First-principles data

As measured, SnS2 (hexagonal, P-3m1) has a band gap of 2.3 eV. We ran WC on SnS2 (space group Fd-3m) and found that its theoretical band gap is 1.15 eV.
We ran DFT (PBE) on Mo3N4Zr (space group Cmmm, orthorhombic) (at the lattice parameters of ZrTi3N4) and found that its mean distance to the nearest neighbour is 2.155 Å and its mean distance from the Mo site to its 6 nearest neighbours is 2.163 Å.
We ran vdW-DF-cx on BaHfS3 (space group P63/mmc) (remark: doubtful: the gap is so narrow that the bands may be crossed or inverted) and found that its theoretical band gap is 0.05 eV.
As measured, unstrained N4Si3 (P63/m) has a volume of 10.39 Å³/atom (150 K, diffraction). When willemite-II N4Si3 (space group I-43d, cubic) (+0.8% [001] uniaxial strain) is calculated with GFN1-xTB (tight binding), the volume is 10.5 Å³/atom.
When Ga2AlP2N (space group P3m1) (-1.5% biaxial strain in the (11-20) plane) is calculated with DFT (PBEsol), the lattice constant a is 3.613 Å, the lattice constant c is 8.772 Å, the density is 4.006 g/cm³, the mean distance to the nearest neighbour is 2.112 Å, the shortest distance from N to its first shell of neighbours is 1.872 Å and the longest distance from N to its first shell of neighbours is 1.872 Å.
We ran r2SCAN meta-GGA on Ge2HfO8Si (space group Pm, monoclinic) and found that its theoretical band gap is 2.53 eV.
When CoCuNi (space group P3m1, trigonal) is calculated with EAM (force field), the lowest optical phonon at the zone centre (negative if imaginary) is 108.2 cm⁻¹.
We ran DFT (PBEsol) on FeMnNi6 (space group P4/mmm, tetragonal) ((001)-plane biaxial strain: -2.4%) and found that its strain normal to the (001) plane is 2.590 %.
We ran r²SCAN+SOC on ClTa2 (space group C2/m, monoclinic) and found that its theoretical band gap is 0.00 eV.
When SiTi (space group Cmmm, orthorhombic) ((001)-plane biaxial strain: +1.5%) is calculated with r2SCAN meta-GGA, the lowest optical phonon at the zone centre (negative if imaginary) is 136.3 cm⁻¹.
When Bi2As4SeTe8 (space group Cm) is calculated with r²SCAN+D3(BJ), the mean electron mass is 0.09 m_e.
When Cu3In2O6Sc (space group C2/m, monoclinic) ((001)-plane biaxial strain: +1.2%) is calculated with vdW-DF-cx, the theoretical band gap is 1.00 eV.
When Cd2HgMg2Te6Zn (space group P1, triclinic) is calculated with PBE0 (remark: doubtful: it includes the strain energy of another functional's geometry), the energy relative to the C2 order with 50% unlike pairs is -0.012 meV/atom.
In the lab, AlGa2N3 (alloy, P63mc) shows a band gap of 4.09 eV (film, photoluminescence peak). When AlGa2N3 (space group I-4m2, tetragonal) ([100]–[001] shear strain: +1.5%) is calculated with DFT (PBEsol), the theoretical smallest direct gap is 2.385 eV.
We ran DFT (PBE) on Ta2Nb3N5 (space group R-3m) (at 10 GPa) and found that its change in volume is -2.950 %.
When Cd2Hg2S2SeTe (space group Pm, monoclinic) (+2.4% [001] uniaxial strain) is calculated with Stillinger-Weber (force field), the energy relative to the unstrained cell is 3.358 meV/atom and the uniaxial stress, positive in tension is 1.628 GPa.
We ran HSE06@PBE on BaSrOS (space group R3m) and found that its theoretical band gap is 3.36 eV.
When AsLi3O4 (space group I4/mmm, tetragonal) is calculated with r2SCAN meta-GGA, the hole mass (harmonic mean over directions) is 1.367 m_e.
We ran MACE-MPA-0 (machine-learned potential) on Cd2MgO3 (space group P-3m1, trigonal) ((0001)-plane biaxial strain: +2%, cell clamped out of plane) (remark: without LO-TO splitting) and found that its top optical phonon is 470 cm-1.
We ran r2SCAN meta-GGA on cubic F3Sc and found that its Poisson's ratio (Hill average) is 0.299, its longitudinal speed of sound in a polycrystal is 7.691 km/s, its transverse speed of sound in a polycrystal is 4.116 km/s and its elastic Debye temperature is 537.5 K.
When C4Nb5TiW2 (space group Pm, monoclinic) is calculated with rSCAN, the density of states within about 0.4 eV of the Fermi level is 0.385 states/eV per atom.
When MgSnN2 (space group R3m) (at 5 GPa) is calculated with DFT (PBE), the volume is 13.9 Å³/atom.
When CuI4Na3 (space group R-3m, rhombohedral) is calculated with PBEsol+U, the volume is 29.7 Å³/atom.
We ran DFT (PBEsol) on BiLa2O6Ti (space group R3, rhombohedral) and found that its net moment is 0.10 μB/atom.
We ran HSE06 hybrid DFT on ordered Sc0.5In0.5N (space group P4/mmm, tetragonal) and found that its theoretical band gap is 1.46 eV.
When Ti4S4SeTe3 (space group Pm) is calculated with r²SCAN+D3(BJ), the theoretical band gap is 0.00 eV.
We ran GFN1-xTB (tight binding) on ordered InP0.5As0.5 (space group F-43m, cubic) ((001)-plane biaxial strain: -2.4%) and found that its volume is 26.8 Å³/atom.
When GeMg2O6Sn (space group R3, rhombohedral) is calculated with DFT-LDA, the mean electron mass is 0.33 m_e.
When AlGa2InSb4 (space group R3m, rhombohedral) is calculated with PET-MAD-S 1.6 (machine-learned potential), the bulk modulus is 47 GPa.
We ran rSCAN on Hf2S3Se3Ti (space group P3m1, trigonal) and found that its hole mass (harmonic mean over directions) is 0.207 m_e.
We ran PET-MAD-S 1.6 (machine-learned potential) on YSc2AlN4 (space group C2) (-0.75% biaxial strain in the (100) plane) and found that its energy relative to the unstrained cell is 1.776 meV/atom and its mean in-plane stress, positive in tension is -3.408 GPa.
We ran MACE-MPA-0 (machine-learned potential) on CHg2Na2S (space group P-6m2, hexagonal) (remark: doubtful: it relaxed to a cell whose proportions differ from the given one's by over 8%) and found that its energy of formation is 0.40 eV/atom.